crystal, symmetry, case, theory, remark, result, observed
tetragonal S1 Se2 Zn3, "I-4m2, no. 119", (001)-plane biaxial strain: +2.4%, evGW0@r2SCAN, -, computed smallest direct gap 2.806 eV, -
tetragonal F2 Mn2 O1 Sr2 Te2, "I4/mmm, no. 139", -, DFT-r2SCAN, -, electron effective mass 0.76 electron masses, -
orthorhombic Au5 Mn1, "Cmmm, no. 65", at the lattice parameters of MnPd5, DFT-HSE06, -, density of states within about 0.2 eV of the Fermi level 0.265 states/eV per atom; spin polarisation near the Fermi level -10.13 %; largest spin moment on one atom 4.442 μB, -
LiRhPdZn, F-43m, -, optB88-vdW, -, formation energy -0.4 eV per atom, -
tetragonal Li3 Na1 O2, "P-4m2, no. 115", -, DFT-PBEsol, doubtful, hole mass (harmonic mean over directions) 1.605 m_e, -
tetragonal Cl1 I1 Li2, "I-42d, no. 122", (001)-plane biaxial strain: +3%, DFT-PBEsol, without LO-TO splitting, highest zone-center phonon 375 cm⁻¹, -
tetragonal Pt2 Si1 Sn1 Ti2, "P-4m2, no. 115", -, DFT-PBEsol, -, hole mass (harmonic mean over directions) 0.741 m_e; shear modulus (Hill average) 67.77 GPa; Young's modulus (Hill average) 178.9 GPa; elastic constant C11 264.9 GPa; elastic constant C12 99.35 GPa, -
zinc-blende SiGe, F-43m, +1.2% biaxial strain in the (110) plane, PET-MAD-S 1.6 (machine-learned potential), without LO-TO splitting, highest zone-center phonon 406 cm⁻¹, "Si0.5Ge0.5 (diamond-type random alloy, Fd-3m): highest zone-centre phonon = 490 cm⁻¹ (film, 300 K, Raman scattering)"
cubic Ga1 Nb1 O4, "F-43m, no. 216", -, DFT-PBEsol, -, lowest optical phonon at the zone centre (negative if imaginary) 24.82 cm⁻¹; mean electronic relative permittivity 2.443; long-wavelength refractive index (mean over directions) 1.563; birefringence (extraordinary less ordinary index) 0.000, -
trigonal Cl6 Cr1 Cs1 Na1, "P312, no. 149", at the lattice parameters of CsNaMoCl6, DFT-r2SCAN, -, mean distance to the nearest neighbour 2.503 Å; mean distance from the Cr site to its 6 nearest neighbours 2.313 Å, -
cubic CaZrF6, "Fm-3m, no. 225", -, G0W0+BSE, -, binding energy of the lowest direct exciton 3.965 eV; energy of the lowest bright exciton 7.907 eV; refractive index at 589 nm with excitons 1.384, -
orthorhombic Br1 Cl3 Cs2 F2 Se1, "Fmm2, no. 42", -, DFT-PBEsol, doubtful: the cell and its end members may not have kept one structure, energy of mixing from Cs2SeF2Cl4 and Cs2SeF2Br4 in the I4/mmm structure 2.107 meV/atom, -